Comparing methods with experiment: band gap

### bcc Li
| source | value | notes |
|---|---|---|
| expt. | 0 eV | bcc, a metal, no gap |
| GW (G₀W₀@PBE) | 0.00 eV | calculated |
| PBE | 0.00 eV | calculated |
| r²SCAN | 0.00 eV | calculated |
| PBEsol | 0.00 eV | calculated |
| HSE06 | 0.00 eV | calculated |

### BaCu2SiSe4 (P3221)
| source | value | notes |
|---|---|---|
| expt. | 2.62 eV | powder |
| r²SCAN | 1.56 eV | calculated |

### CeRh3B2 (P6/mmm)
| source | value | notes |
|---|---|---|
| expt. | 0 eV | a metal, no gap |
| PBE | 0.00 eV | calculated |
| r²SCAN | 0.00 eV | calculated |

### Zn4B6O13 (I-43m)
| source | value | notes |
|---|---|---|
| expt. | 5.82 eV | powder, absorption spectroscopy |
| G0W0 with spin-orbit coupling | 6.60 eV | calculated |
| GW (G₀W₀@r2SCAN) | 6.60 eV | calculated |
| HSE06 | 5.47 eV | calculated |
| r²SCAN | 4.10 eV | calculated |
| PBEsol | 3.52 eV | calculated |

### bcc Cs
| source | value | notes |
|---|---|---|
| expt. | 0 eV | bcc, a metal, no gap |
| PBEsol | 0.00 eV | calculated |
| PBE | 0.00 eV | calculated |
| WC | 0.00 eV | calculated |
| LDA | 0.00 eV | calculated |
| r²SCAN | 0.00 eV | calculated |

### Os4Al13 (C2/m)
| source | value | notes |
|---|---|---|
| expt. | 0 eV | a metal, no gap |
| PBE | 0.00 eV | calculated |
| PBEsol | 0.00 eV | calculated |
| PW91 | 0.00 eV | calculated |
| r²SCAN | 0.00 eV | calculated |
| SCAN | 0.00 eV | calculated |

### CsSnS3 (P-1)
| source | value | notes |
|---|---|---|
| expt. | 2.44 eV | triclinic |
| LDA | 1.54 eV | calculated |
| PBE0 | 3.55 eV | calculated |
| r²SCAN | 2.11 eV | calculated |
| PBEsol | 1.70 eV | calculated |
| HSE06 | 2.72 eV | calculated |

### Cs4PbCl6 (R-3c)
| source | value | notes |
|---|---|---|
| expt. | 4.37 eV | optical gap, optical absorption |
| HSE06 | 5.18 eV | calculated |
| HSEsol | 5.22 eV | calculated |
| PBE | 4.28 eV | calculated |
| HSE06@PBE | 5.27 eV | calculated |
| PBEsol | 4.27 eV | calculated |